Computed values

Compound  Symmetry  Case  Functional  Remark  Result  measured
Al$_{3}$P$_{2}$As  No. 164  -  PET-OMAD-S (machine-learned potential)  -  bulk modulus B$_{0}$ 95 GPa  -
hexagonal boron nitride  -  under uniaxial strain of +1.5% in the [0001] direction, other dimensions fixed  non-SCC DFTB+LJ (tight binding)  -  theoretical electronic band gap 3.46 eV  unstrained BN (hexagonal, P63/mmc): band gap = 6.4 eV (approximate)
C54 TiSi2  Fddd  -  PBE  -  unit-cell parameter a 4.806 Å; lattice constant b 8.268 Å; c lattice constant 8.557 Å; calculated density 4.065 g/cm3; mean NN distance 2.541 Å; shortest bond length from Si to its first coordination sphere 2.533 Å  a = 4.8, b = 8.27, c = 8.55 Å (quoted from Rosenkranz and Frommeyer, on the paper's own axes), density = 4 g/cm³ (300 K)
K5AuCO  R3m  -  SevenNet-0 (machine-learned potential)  -  C$_{11}$ -2.59 GPa; C$_{12}$ 32.79 GPa; C$_{13}$ -0.16 GPa; C$_{33}$ -0.86 GPa; C$_{44}$ -0.06 GPa  -
copper  No. 139  -  r2SCAN  -  mean atomic volume 11.5 Å³/atom  Cu (Fm-3m): volume = 11.58 Å³/atom (diffraction)
AlBN2  Amm2  -  GLLB-SC  -  electron effective mass m* 0.46 m0  -
TaSnSe$_{4}$  No. 10  under uniaxial strain of +3% in the [001] direction  LDA  doubtful: it includes the strain energy of another functional's geometry  strain-induced change in total energy 7.849 meV/atom  -
B$_{2}$NAs  No. 115  (110)-plane biaxial strain: -1%  r2SCAN  doubtful: differences from other cells or methods may come from unequal k-meshes, smearings or other settings  lowest zone-centre optic mode frequency (negative when imaginary) 325.3 cm^-1  -
Na2BiAsSnS6  P3  -  LDA  -  calculated density 4.313 g/cm3; mean NN distance 2.548 Å; unit-cell parameter a 6.527 Å; c lattice constant 6.689 Å; mean first-shell distance at the Na site 3.117 Å  -
WTi$_{3}$S$_{3}$Se$_{5}$  No. 6  (001)-plane biaxial strain: +0.75%  PBE+D3(BJ)  -  DOS within ~0.4 eV of E$_{F}$ 0.526 states/eV per atom; strain-induced change in total energy 1.001 meV/atom; mean in-plane stress (negative in compression) 1.361 GPa  -
Li$_{6}$Hf$_{2}$O$_{7}$  No. 15  under uniaxial strain of -1.2% in the [100] direction  PBE  -  m$_{h}$* (harmonic average over directions) 1.281 m0; strain-induced change in total energy 1.022 meV/atom; axial stress under uniaxial loading (tensile positive) -2.367 GPa  -
Sc$_{2}$InGaSe$_{6}$  No. 146  (0001)-plane biaxial strain: +2%  r2SCAN  -  unit-cell parameter a 6.903 Å; c lattice constant 17.95 Å; calculated density 5.030 g/cm3; mean NN distance 2.638 Å; shortest bond length from In to its first coordination sphere 2.685 Å; distance from In to its farthest first-shell neighbor 2.940 Å  -